DFT results

ordered GeSe0.5S0.5 [R3m, rhombohedral], temperature: 300 / r2SCAN+rVV10 / lattice thermal conductivity along the most conductive direction at room temperature (BTE, r2SCAN): 7.25 W/m·K / average lattice thermal conductivity κL at room temperature without isotope scattering (Boltzmann transport equation, r2SCAN): 5.35 W/m·K / four-phonon (4ph) share of scattering among the phonons responsible for heat transport at room temperature from the Peierls–Boltzmann equation in r2SCAN: 5.0 % / MFP below which phonons contribute 50% of κ_lat at room temperature (r²SCAN, BTE): 29.8 nm / a-axis lattice thermal conductivity at room temperature (r2SCAN, phonon BTE): 7.25 W/m·K / BTE-calculated b-direction phonon thermal conductivity κph at room temperature in r2SCAN: 7.25 W/m·K
CdInSeI [R3m, rhombohedral], temperature: 300 / Boltzmann equation in PET-OMat, on a structure that the potential relaxed and DFT didn't / average fractional linewidth Γ/ω at room temperature from the phonon BTE with an ML potential: 9.90 %
Nb2Ni [I4/mcm, tetragonal] / r2SCAN / formation energy: -0.2 eV atom⁻¹
IrSiSe [P21/c] / r2SCAN / shear elastic modulus: 95 GPa / Young's modulus: 238 GPa
La3Lu5Pd4 [P4/mmm, tetragonal] / r2SCAN / magnetic moment: 0.0 μ_B/atom
ilmenite-type zinc metatitanate / G0W0 from r2SCAN, with spin-orbit coupling where it matters, at 300 K / p-type DOS effective mass md* at the G₀W₀ level: 6.17 mₑ
lithium tungstate [C2/m, monoclinic] / r2SCANh, of the electrons alone, at long wavelengths / double refraction: 0.329 / RI: 1.985; vs experiment: Li2WO4 (R-3): refractive index = 1.658 (powder, at 589 nm, in the basal plane, grain immersion)
SrNbO3 [Pnma], (100) surface / r2SCAN / work function φ: 2.8 eV